| crystal | space group | method | cell volume per atom [A^3/atom] | lab value |
|---|---|---|---|---|
| Sc2MgC | P63/mmc | r²SCAN | 19 | - |
| LiNiIrSi | F4̄3m | r²SCAN | 11 | - |
| MnFe₃Si₄ | R3 | r²SCAN | 11 | - |
| ordered GeTe₀.₂₅Se₀.₇₅ | P6₃mc | r2SCAN+rVV10 | 25 | - |
| cadmium chloride hydroxide | P3̄m1 | r2SCAN+rVV10 | 15 | Cd(OH)Cl (P63mc): volume 14.87 Å³/atom (diffraction) |
| PtAg₂ | P6₃/mmc | r²SCAN | 16 | - |
| Ba2BeSiO2N2 | C2/m | r2SCAN+rVV10 | 14 | - |
| Ti₂TaP₆TeO₂₄ | R3 | r2SCANh | 14 | - |
| Ag₈Mn₇HfF₄₈ | P1̄ | r2SCAN+U | 13 | - |
| Tc₇CN₂ | P6̄m2 | r²SCAN | 11 | - |
| LaBiO3 | R-3m | r2SCAN+U | 18 | - |
| K5Bi4InTeS9 | R3m | r2SCAN+rVV10 | 27 | - |